Simulation summary

CdZnSnO4 (Pmma) (-1.6% biaxial strain in the (001) plane) was studied in vdW-DF-cx, where its mean atomic volume equals 13.0 Å³ per atom.

Within DFT-PBE, CoAgInSb (Pmn21) is found to have a ΔHf of 0.11 eV per atom.

Ni3Pt (Fm-3m) was studied in DFT (LDA), where its net spin moment equals 0.00 μ_B/atom. In the lab, Ni0.75Pt0.25 (alloy) shows a saturation moment per atom of 0.44 μB.

GaPO4 (I-4) was studied in DFT-PBE, where its mean atomic volume equals 15.5 Å³ per atom. Experiment gives GaPO4 (P3121) a volume of 12.74 Å³/atom (293 K, diffraction).

Within revPBE, FeVC (P3m1) (-0.8% [0001] uniaxial strain) is found to have a mean atomic volume of 10.3 Å³ per atom.

Within DFT (LDA), Ga3In4BN8 (Pm) is found to have a directionally averaged hole effective mass (harmonic mean) of 0.159 m₀.

Within DFT (LDA), copper peroxide (Cmcm) (at a pressure of 20 GPa) is found to have a mean atomic volume of 7.9 Å³ per atom. Experiment gives CuO2 (Fmmm) at ambient pressure a volume of 18.93 Å³/atom (diffraction).

Within PET-OMat-S (machine-learned potential), RuPbGeTaO6 (F-43m) is found to have a lowest zone-centre optic mode frequency (negative when imaginary) of -169.6 cm^-1.

Within DFT-HSE06, Hf2LaNaO6 (Amm2) is found to have a calculated min. direct gap of 5.573 eV.

Within DFT-PBEsol, Ti2MgO4 (Fd-3m) (at a pressure of 2.5 GPa) is found to have a DOS near EF (about ±0.4 eV) of 0.558 states/eV per atom.

Within PET-MAD-S 1.6+D3(BJ) (machine-learned potential), Be2HgSeTe2 (Imm2) (remark: without LO-TO splitting) is found to have a highest Γ-point phonon frequency of 495 cm^-1.

Within DFT-PBE, Ga3Sc2BN6 (Cm) is found to have a mass per unit volume of 4.771 g/cm³, a mean NN distance of 1.861 angstrom, an a of 11.38 angstrom, a lattice parameter b of 3.249 angstrom, a cell length c of 7.485 angstrom and a β angle of the conventional unit cell of 97.87 degrees.

Within DFT-PBEsol, Ti2W5 (Fmmm) (+1.5% uniaxial strain along [001]) is found to have a DOS near EF (about ±0.2 eV) of 0.899 states/eV per atom, a strain-induced change in total energy of 2.883 meV per atom and a uniaxial stress (tension positive) of 4.115 GPa.

Within DFT-PBEsol, GaAuSc2Ge2 (Pmm2) is found to have a calculated energy band gap of 0.00 eV.

Sn4Ag3Au2Co3 (P2/m) was studied in r2SCAN+rVV10, where its DOS near EF (about ±0.4 eV) equals 0.424 states/eV per atom, its spin polarization near EF equals -22.67 % and its largest local spin magnetic moment μ_spin equals 1.542 μ_B.

WSTe (P-6m2) was studied in rev-vdW-DF2 (remark: doubtful: the gap is so narrow that the bands may be crossed or inverted), where its calculated energy band gap equals 0.03 eV.

Within DFT (LDA), ordered W0.25Mo0.75Te2 (P-6m2) is found to have a calculated energy band gap of 0.70 eV.

Pt3CoSi4 (Pm) was studied in DFT-PBE, where its DOS near EF (about ±0.2 eV) equals 0.283 states/eV per atom.

wurtzite boron phosphide (P6_3mc) (at a pressure of 5 GPa) was studied in HSE06@PBE, where its calculated energy band gap equals 1.45 eV. Measurements on BP (zinc blende, F-43m) at ambient pressure find a band gap of 2.0 eV.

Within RPBE, ordered SnS0.5Te0.5 (P4/mmm) (at a pressure of 2 GPa) is found to have a lowest zone-centre optic mode frequency (negative when imaginary) of -113.6 cm^-1.

Within MS2, ordered Hf0.75Zr0.25O2 (P-42m) is found to have a calculated energy band gap of 4.68 eV.

PbHfSr2O6 (C2/m) was studied in DFT-r2SCAN, where its avg. NN distance at the Pb site (6 neighbors) equals 2.164 angstrom.

HfSiC2 (P3m1) was studied in GW (G0W0 from PBE), where its calculated energy band gap equals 1.57 eV.

Within DFT-PBEsol, a 2D sheet of vanadium dioxide (remark: doubtful) is found to have a net spin moment of 0.33 μ_B/atom.

Within MACE-MPA-0 (machine-learned potential), tetramanganese nitride (P-43m) (remark: without LO-TO splitting) is found to have a highest Γ-point phonon frequency of 607 cm^-1.

Within DFT-PBE, Ta2NbVSi4 (Pmmm) is found to have a ΔHf of -0.26 eV per atom.

Within DFT-PBE, BiFeSc2O6 (R3) is found to have a mass per unit volume of 5.946 g/cm³, a mean NN distance of 2.074 angstrom, an a of 5.472 angstrom, a cell length c of 14.56 angstrom and an avg. NN distance at the Fe site (6 neighbors) of 2.097 angstrom.

MnS (P63/mmc) (at 6 GPa) was studied in r2SCAN+rVV10, where its net spin moment equals 0.00 μ_B/atom.

Within DFT-PBEsol, ordered Pd3Ga0.5Al0.5 (P4/mmm) (at a pressure of 1.5 GPa) is found to have a DOS near EF (about ±0.2 eV) of 0.808 states/eV per atom.

VRuSi4 (P4/mmm) was studied in DFT-PBEsol, where its ΔHf equals -0.32 eV per atom.

hafnium germanate (P2_1/c) was studied in DFT-PBEsol, where its mean atomic volume equals 11.0 Å³ per atom. In experiments on HfGeO4 (I41/a), the volume is 10.34 Å³/atom (diffraction).

Within DFT-r2SCAN, PbSn (Pm-3m) is found to have a ΔHf of 0.16 eV per atom.